First-principles data

[MACE-MPA-0 (machine-learned potential)] Mg4Sn4TeSSe6 [Cm]: volume per atom = 29 Å3/atom
[DD-r²SCANH] AlSeCl [Pmmn], under an applied pressure of 2 GPa: theoretical bandgap = 2.6 eV
[HSE06+D3(BJ)] HfTiZr2Se8 [C2]: theoretical lowest direct band-gap energy E_dir = 0.955 eV
[r2SCAN meta-GGA] Ag3AsS4 [Pmn2_1], under an applied pressure of 2 GPa: electron effective mass = 0.22 m₀
[DFT-LDA] WTiIr2O8 [Cmm2], +1% biaxial strain parallel to (100), zero out-of-plane strain: E(ε) − E(0) = 4.449 meV atom⁻¹, average in-plane stress (σ_xx + σ_yy)/2 (tensile > 0) = 6.602 GPa
[HSE06+D3] SnF4 [C2/c], under an applied pressure of 1 GPa: lowest Γ-point phonon frequency excluding acoustic modes (imaginary reported as negative) = 122.7 cm⁻¹
[r2SCAN meta-GGA] cubic ZrO2: volume per atom = 11 Å3/atom; vs experiment: volume 10.99 Å³/atom (diffraction)
[DFT (PBEsol)] Ca2AuCu4As3 [P-4m2], +2.4% (001) biaxial strain (remark: doubtful): E(ε) − E(0) = 6.257 meV atom⁻¹
[TM] CaSe2 [C2/c]: theoretical lowest direct band-gap energy E_dir = 0.785 eV
[SCAN] Ca2MgNi4Al3 [P-4m2], -0.8% uniaxial deformation along [001] (remark: doubtful): electronic density of states near the Fermi level (within about 0.2 eV) = 0.538 states/eV per atom
[DFT-LDA] Hf5Mn4Ru [P4/mmm] (remark: doubtful): E_form = -0.3 eV/atom
[rigid-ion Morse (force field)] BaSrAl4O8 [P-31m]: Hill-averaged shear modulus G_H = 45.54 GPa, isotropic Young's modulus in the Voigt–Reuss–Hill (VRH) scheme = 118.2 GPa, elastic modulus C11 = 187.7 GPa, elastic modulus C12 = 99.78 GPa, elastic modulus C13 = 57.74 GPa, elastic modulus C33 = 115.3 GPa
[WC] ordered Mg3Si0.5Ge1.5 [Imma] (remark: doubtful: it includes the strain energy of another functional's geometry): E_form = -0.2 eV/atom
[r2SCAN meta-GGA] La3Au3Bi2AsH3 [R3]: volume per atom = 21 Å3/atom
[EAM (force field)] Ag, -1.5% (111) biaxial strain: volume per atom = 17 Å3/atom; vs experiment: unstrained Ag (Fm-3m): volume 16.87 Å³/atom (diffraction)
[r2SCAN meta-GGA] Ba3SrGe2O8 [Amm2]: theoretical lowest direct band-gap energy E_dir = 3.246 eV